DFT results

diamond cubic Si [Fd-3m]
functional: SCC-DFTB (tight binding)
energy relative to the P43212 structure: -246.4 meV/atom

NbRh$_{4}$Al [#216]
functional: DFT-PBEsol
density of states within about 0.2 eV of the Fermi level: 0.838 states/eV per atom
shear modulus (Hill average): 79.02 GPa
Young's modulus (Hill average): 213.2 GPa
elastic constant C11: 323.3 GPa
elastic constant C12: 191.9 GPa
elastic constant C44: 89.40 GPa

ZrAgGa [#194], on the lattice of ZrCuGa
functional: revTPSS
density of states within about 0.2 eV of the Fermi level: 0.731 states/eV per atom

Cu$_{2}$HgSiS$_{4}$ [#121]
functional: PET-MAD-S 1.6+D3(BJ) (machine-learned potential)
bulk modulus: 79 GPa

AsS [#216]
functional: rev-vdW-DF2
density of states within about 0.2 eV of the Fermi level: 0.645 states/eV per atom
mean Fermi velocity: 6.769 10⁵ m/s
energy relative to the C2/c structure: 602.2 meV/atom

Pb3RuFe2O9 [P4/mmm]
functional: PBEsol+SOC
magnetic moment: 0.47 μB/atom

InSnS [#166]
functional: rev-vdW-DF2
volume: 30.0 Å³/atom

Ba2Bi2O5 [P21/c]
functional: r2SCANh
computed band gap: 2.91 eV

Ti$_{2}$Cu$_{3}$ [#139], +0.5% biaxial strain in the (001) plane
functional: DFT (r2SCAN)
density of states within about 0.2 eV of the Fermi level: 0.541 states/eV per atom
spin polarisation near the Fermi level: -17.56 %
largest spin moment on one atom: 0.512 μB

Ru$_{2}$In$_{3}$Pb [#47]
functional: HSE03+SOC
density of states within about 0.4 eV of the Fermi level: 0.466 states/eV per atom

Ti$_{2}$Cu$_{3}$Ni [#65]
functional: hybrid DFT (HSE06)
computed band gap: 0.00 eV

N [#12], at 1 GPa
functional: HLE16
remark: doubtful
hole mass (harmonic mean over directions): 6.209 m_e

HgZr$_{2}$Mo [#123]
functional: hybrid DFT (HSE06)
computed band gap: 0.00 eV

HfTi$_{2}$Si$_{3}$ [#15]
functional: SCAN
remark: doubtful: it includes the strain energy of another functional's geometry
formation energy: -0.77 eV/atom

C$_{28}$H$_{26}$Ge$_{2}$ [#2]
functional: HSE06+D3
volume: 10.8 Å³/atom

Mo$_{2}$Au [#139], at 15 GPa
functional: DFT (r2SCAN)
lattice constant a: 2.636 Å
lattice constant c: 13.18 Å
density: 14.10 g/cm³
mean distance to the nearest neighbour: 2.636 Å
shortest distance from Au to its first shell of neighbours: 2.636 Å
longest distance from Au to its first shell of neighbours: 2.876 Å

NiTe$_{2}$ [#205], on the lattice of PdTe2
functional: DFT-PBEsol
longitudinal speed of sound in a polycrystal: 3.268 km/s
transverse speed of sound in a polycrystal: 1.812 km/s
elastic Debye temperature: 209.2 K

Hg$_{3}$S$_{2}$Se [#186], +3% biaxial strain in the (0001) plane
functional: DFT (LDA)
energy relative to the unstrained cell: 11.91 meV/atom
mean in-plane stress, positive in tension: 2.475 GPa

21H-SiC
functional: DFT-PBEsol
volume: 10.3 Å³/atom
lab value: SiC (R3m): volume = 10.36 Å³/atom (diffraction)

SiO$_{2}$ [#141], +1% uniaxial strain along [100]
functional: r2SCAN+D3(BJ)
computed band gap: 6.47 eV
lab value: unstrained SiO2 (phase not stated): band gap = 9.0 eV (300 K)

inverse Heusler Mn2CoAl [F-43m]
functional: SevenNet-0 (machine-learned potential)
volume: 11.8 Å³/atom

Hf2NbSe3Te3 [P3m1], +2% biaxial strain in the (0001) plane, other dimensions held
functional: rev-vdW-DF2
remark: doubtful
energy relative to the unstrained cell: 7.650 meV/atom

La2YAlO6 [R-3]
functional: DFT-PBEsol
hole mass (harmonic mean over directions): 1.397 m_e

Ir$_{2}$PtNi [#63]
functional: hybrid DFT (HSE06)
remark: doubtful: it includes the strain energy of another functional's geometry
energy relative to the I-4m2 structure: 98.68 meV/atom